| compound | symmetry | system | theory | result | lab value |
|---|---|---|---|---|---|
| Hf6CoZn2 | P-62m, no. 189 | Nb_Hf (13-fold site), 5.56% Nb-doped | r2SCAN meta-GGA | a-axis lattice constant 7.749 Å; unit cell dimension c 3.242 Å; average of the 13 shortest interatomic distances from the doping site 3.054 Å; relative change in volume per atom -0.716 % | - |
| In3P2As | Pm, no. 6 | - | r2SCAN meta-GGA | a-axis lattice constant 7.314 Å; lattice parameter b 4.225 Å; unit cell dimension c 10.34 Å | - |
| InNbO4 | P2/c, no. 13 | - | DFT (PBEsol) | a-axis lattice constant 4.842 Å; lattice parameter b 5.785 Å; unit cell dimension c 5.131 Å; crystallographic density D_x 6.280 g/cm3; average nearest-neighbor distance 1.947 Å; β (conventional cell) 91.02 degrees | a = 4.836, b = 5.771, c = 5.144 Å (powder X-ray diffraction, on the paper's own axes) |
| LaYSbO2 | I4mm, no. 107 | N_O, sublattice concentration 1/10 | r2SCAN meta-GGA | a-axis lattice constant 3.941 Å; unit cell dimension c 13.98 Å; average of the 4 shortest interatomic distances from the doping site 2.246 Å; relative change in volume per atom 2.044 % | - |
| In2GaAlN4 | Amm2, no. 38 | O_N (next to 2 Ga and 2 In), 4.17% O-doped | r2SCAN meta-GGA | a-axis lattice constant 3.323 Å; lattice parameter b 6.639 Å; unit cell dimension c 9.534 Å; average of the 4 shortest interatomic distances from the doping site 2.116 Å; relative change in volume per atom 0.560 % | - |
| RuGeSi | P4/nmm, no. 129 | - | r2SCAN meta-GGA | a-axis lattice constant 4.117 Å; unit cell dimension c 5.361 Å; crystallographic density D_x 7.375 g/cm3; average nearest-neighbor distance 2.419 Å; min. internuclear distance 2.392 Å | - |
| CaAu2Al | R-3m | - | r2SCAN meta-GGA | a-axis lattice constant 4.460 Å; unit cell dimension c 15.07 Å; crystallographic density D_x 8.847 g/cm3; average nearest-neighbor distance 2.769 Å; min. internuclear distance 2.648 Å | - |
| SrIn4Ga3 | P4/mmm | - | r2SCAN meta-GGA | a-axis lattice constant 4.937 Å; unit cell dimension c 8.197 Å | - |
| ZrMn2V | P4/mmm, no. 123 | - | DFT (PBEsol) | a-axis lattice constant 2.974 Å; unit cell dimension c 6.090 Å; crystallographic density D_x 7.771 g/cm3; average nearest-neighbor distance 2.551 Å; average distance from Mn to its 13 nearest neighbors 2.724 Å | - |
| TiO2-II | Pbcn | - | HSE06 hybrid DFT | a-axis lattice constant 4.532 Å; lattice parameter b 5.488 Å; unit cell dimension c 4.878 Å | a = 4.531, b = 5.501, c = 4.906 Å (powder, on the paper's own axes) |
| MoAl12 | Im-3 | - | r2SCAN meta-GGA | a-axis lattice constant 7.536 Å | a = 7.573 Å (body-centred cubic) |
| ordered WS1.75Te0.25 | Pm, no. 6 | - | r2SCAN+D3(BJ) | a-axis lattice constant 5.540 Å; lattice parameter b 3.210 Å; unit cell dimension c 12.79 Å | - |
| MgBe2Te3 | Cc, no. 9 | - | HSE06 hybrid DFT | a-axis lattice constant 7.219 Å; lattice parameter b 12.61 Å; unit cell dimension c 7.151 Å; crystallographic density D_x 4.575 g/cm3; average nearest-neighbor distance 2.494 Å; β (conventional cell) 108.6 degrees | - |
| NbNi2Al5 | C2/m | - | r2SCAN meta-GGA | a-axis lattice constant 5.584 Å; lattice parameter b 5.582 Å; unit cell dimension c 7.613 Å | - |
| Rb2Cu2TiS4 | P4_2/mcm, no. 132 | vanadium substituting for titanium, sublattice concentration 1/4 | r2SCAN meta-GGA | a-axis lattice constant 5.585 Å; unit cell dimension c 13.27 Å; average of the 4 shortest interatomic distances from the doping site 2.242 Å; relative change in volume per atom -0.385 % | - |
| HfSn3S3Se5 | P3m1 | Cl substituting for S (site 3 of 3), 1 in 9 | rVV10 | a-axis lattice constant 3.840 Å; unit cell dimension c 24.22 Å; average of the 3 shortest interatomic distances from the doping site 2.849 Å; relative change in volume per atom 0.992 % | - |
| Mo2NiAl5 | P4/mmm | - | r2SCAN meta-GGA | a-axis lattice constant 3.747 Å; unit cell dimension c 8.166 Å | - |
| Ga3Al2B3P8 | P222, no. 16 | Ge_Ga (site 2 of 2), sublattice concentration 1/6 | r2SCAN meta-GGA | a-axis lattice constant 5.098 Å; lattice parameter b 5.118 Å; unit cell dimension c 10.34 Å; average of the 4 shortest interatomic distances from the doping site 2.358 Å; relative change in volume per atom 0.034 % | - |
| BaMgCuAs2 | I-4m2, no. 119 | - | r2SCAN meta-GGA | a-axis lattice constant 4.217 Å; unit cell dimension c 12.97 Å | - |
| TiSn2S6 | P-31m, no. 162 | Sb_Sn, 25% Sb-doped | r2SCAN+D3(BJ) | a-axis lattice constant 6.252 Å; unit cell dimension c 5.846 Å; average of the 6 shortest interatomic distances from the doping site 2.562 Å; relative change in volume per atom 0.039 % | - |
| Li2BaMnV2O8 | P-3 | - | HSE06 hybrid DFT | a-axis lattice constant 5.265 Å; unit cell dimension c 7.297 Å | a = 5.289, c = 7.303 Å (293 K, diffraction) |
| tetradymite-type Sb2SeTe2 | - | Bi_Sb, sublattice concentration 1/14 | r2SCAN+D3(BJ) | a-axis lattice constant 4.208 Å; unit cell dimension c 30.57 Å; average of the 6 shortest interatomic distances from the doping site 3.044 Å; relative change in volume per atom 0.531 % | - |
| InSiTe3 | P-31m, no. 162 | S_Si, sublattice concentration 1/6 | r2SCAN+D3(BJ) | a-axis lattice constant 7.129 Å; unit cell dimension c 7.120 Å; average of the 4 shortest interatomic distances from the doping site 2.610 Å; relative change in volume per atom -0.115 % | - |
| Cu3AsS4 | P-43m, no. 215 | Pd_Cu, 8.33% Pd-doped | r2SCAN meta-GGA | a-axis lattice constant 5.276 Å; average of the 4 shortest interatomic distances from the doping site 2.349 Å; relative change in volume per atom 0.984 % | - |